DFT results

Formula  Symmetry  Case  Functional  Remark  Result  measured
B3N8V3  P-6  -1.5% [1-100] uniaxial strain  DFT-PBEsol  -  DOS within ~0.4 eV of EF 0.169 states/eV per atom; strain energy Es 1.303 meV/atom; uniaxial stress (tension positive) -3.063 GPa  -
sodium ferrite  R-3m  +1.6% [0001] uniaxial strain  CHGNet 0.3.0 (machine-learned potential)  -  volume per atom 11.1 A^3/atom  unstrained NaFeO2 (Pna21): volume = 13.60 Å³/atom (diffraction)
NiRu3  Pmmm  under an applied pressure of 5 GPa  rev-vdW-DF2  -  DOS within ~0.2 eV of EF 1.221 states/eV per atom; mean Fermi speed 3.756 10⁵ m/s  -
TiSi2O6  C222  +1.5% biaxial strain in the (001) plane, other dimensions held  rigid-ion Morse (force field)  -  strain energy Es 5.251 meV/atom; ⟨σ∥⟩ (tension positive) 3.526 GPa  -
TiPtPd2Ge2  P2/m  -  DFT-r2SCAN  doubtful: it includes the strain energy of another functional's geometry  enthalpy of formation -0.42 eV per atom  -
GeO4Si  C2  (010) plane strained biaxially by +3%  DFT-PBE  -  maximum distance from O to its first-shell neighbors 1.774 angstrom; out-of-plane strain normal to (010) -0.300 %  -
Mo3O12W  -  two-dimensional (2D) nanosheet, in-plane uniaxial ε = +0.5%, ⊥ shortest lattice translation  DFT-r2SCAN  -  length of lattice vector a 3.753 angstrom; b-axis length 7.486 angstrom; ⟨dNN⟩ 1.796 angstrom; thickness t measured between outermost atomic centres 6.361 angstrom; shortest O–neighbor distance in the first coordination shell 1.663 angstrom; maximum distance from O to its first-shell neighbors 1.947 angstrom  -
ZrTiSe4  I-4m2  +4.5% biaxial strain in the (001) plane  PET-OMat-S (machine-learned potential)  -  strain energy Es 45.60 meV/atom; ⟨σ∥⟩ (tension positive) 5.843 GPa  -
InGaO2  Pna21  -  DFT (LDA)  doubtful: it includes the strain energy of another functional's geometry  enthalpy of formation -1.48 eV per atom  -
Al3CoIrNi  P4mm  -  PET-OMat-S (machine-learned potential)  without LO-TO splitting  highest phonon wavenumber at q = 0 (without LO–TO splitting) 403 cm^-1  -
P2S3Zr3  P-62m  -1.5% [0001] uniaxial strain  DFT-PBE  -  DOS within ~0.2 eV of EF 0.187 states/eV per atom; strain energy Es 1.867 meV/atom; uniaxial stress (tension positive) -1.933 GPa  -
Co2O4PbPd  P2/m  -  DFT-PBE  doubtful  DOS within ~0.2 eV of EF 0.362 states/eV per atom  -